DFT results

dhcp aluminum (space group P6_3/mmc), biaxially strained by +3% in the (0001) plane, cell otherwise fixed | revPBE | density of states within about 0.2 eV of the Fermi level 0.439 states/eV per atom | mean Fermi velocity 12.72 10⁵ m/s
InWO3 (space group Pm-3m), +1.5% uniaxial strain along [001] | PBE+rVV10L (remark: doubtful) | density of states within about 0.2 eV of the Fermi level 0.245 states/eV per atom
ZrNbMn (space group Imma), uniaxially strained by +1.6% along [001], zero transverse strain | PW91 | density of states within about 0.2 eV of the Fermi level 0.900 states/eV per atom | spin polarisation near the Fermi level 14.85 % | largest spin moment on one atom 0.680 μB
Sn2CSi (space group Pmm2) | PBE (remark: doubtful: it relaxed to a cell whose proportions differ from the given one's by over 8%) | density of states within about 0.2 eV of the Fermi level 0.515 states/eV per atom | mean Fermi velocity 5.620 10⁵ m/s
Li4AgInSn2 (space group R-3m), uniaxially strained by +1.5% along [11-20], zero transverse strain | PBE | density of states within about 0.2 eV of the Fermi level 0.338 states/eV per atom | energy relative to the unstrained cell 0.899 meV/atom | uniaxial stress, positive in tension 1.183 GPa
Ta3Si5 (space group P4/mmm) | PBE | density of states within about 0.2 eV of the Fermi level 0.774 states/eV per atom
Ti2TaNbN4 (space group P2/m) | r2SCAN+rVV10 | density of states within about 0.2 eV of the Fermi level 0.419 states/eV per atom
NbSnSe2Te2, sheet | revPBE | density of states within about 0.2 eV of the Fermi level 0.435 states/eV per atom
Fe3Co2Ni (space group P4/mmm) | PBE | density of states within about 0.2 eV of the Fermi level 1.079 states/eV per atom | spin polarisation near the Fermi level -71.46 % | largest spin moment on one atom 2.784 μB
Nb4W3Mo (space group Pm), (001)-plane biaxial strain: -1.5% | optB88-vdW | density of states within about 0.2 eV of the Fermi level 0.591 states/eV per atom
MoCrSi2 (space group P2_1), (001)-plane biaxial strain: -0.8% | revPBE | density of states within about 0.2 eV of the Fermi level 0.848 states/eV per atom | spin polarisation near the Fermi level 10.68 %
NaTi3Se6 (space group P-3m1) | GFN1-xTB (tight binding) (remark: doubtful: it relaxed to a cell whose proportions differ from the given one's by over 8%) | density of states within about 0.2 eV of the Fermi level 1.421 states/eV per atom | elastic constant C11 84.57 GPa | elastic constant C12 19.21 GPa | elastic constant C13 22.53 GPa | elastic constant C33 96.28 GPa | elastic constant C44 -27.68 GPa
TiNbO4 (space group P-4m2) | optB88-vdW | density of states within about 0.2 eV of the Fermi level 0.707 states/eV per atom | spin polarisation near the Fermi level 84.43 % | largest spin moment on one atom 0.485 μB
cobalt aluminide (space group C2/m) | PBEsol | density of states within about 0.2 eV of the Fermi level 0.775 states/eV per atom | spin polarisation near the Fermi level -14.43 % | largest spin moment on one atom 0.336 μB
SnBi (space group Cmce) | PBE | density of states within about 0.2 eV of the Fermi level 0.556 states/eV per atom
β-cobalt | WC | density of states within about 0.2 eV of the Fermi level 1.125 states/eV per atom | mean Fermi velocity 3.777 10⁵ m/s | spin polarisation near the Fermi level -68.67 % | largest spin moment on one atom 1.597 μB [experiment: Co (cubic close-packed (fcc), nanocrystalline, Fm-3m): ordered moment 1.8 μB (film, 21.6 nm, for Co, 300 K, SQUID magnetometry)]
GeGa2Se2Te2 (space group I-4m2) | PBE | density of states within about 0.2 eV of the Fermi level 0.426 states/eV per atom
Pd3HgCd3Sn (space group Pm) | PBE | density of states within about 0.2 eV of the Fermi level 0.331 states/eV per atom
RuCo3 (space group R-3m), (0001)-plane biaxial strain: -1% | PBEsol | density of states within about 0.2 eV of the Fermi level 1.343 states/eV per atom | mean Fermi velocity 3.074 10⁵ m/s | spin polarisation near the Fermi level -33.75 % | largest spin moment on one atom 1.606 μB | energy relative to the unstrained cell 4.242 meV/atom | mean in-plane stress, positive in tension -6.096 GPa
C49-titanium disilicide | r2SCAN | density of states within about 0.2 eV of the Fermi level 0.248 states/eV per atom
Pb3Si5 (space group Pmm2), (001)-plane biaxial strain: -2% | PBEsol | density of states within about 0.2 eV of the Fermi level 0.352 states/eV per atom | mean in-plane stress, positive in tension -1.357 GPa
PbSi4C3Ge2 (space group R3m) | rev-vdW-DF2 | density of states within about 0.2 eV of the Fermi level 0.137 states/eV per atom
CdMnTe2 (space group P4/mmm), at the lattice parameters of CdZnTe2 | PBEsol | density of states within about 0.2 eV of the Fermi level 0.339 states/eV per atom | mean Fermi velocity 6.056 10⁵ m/s | spin polarisation near the Fermi level 15.01 % | largest spin moment on one atom 4.086 μB
Pb3La3TlGa2 (space group P3) | r2SCAN | density of states within about 0.2 eV of the Fermi level 0.616 states/eV per atom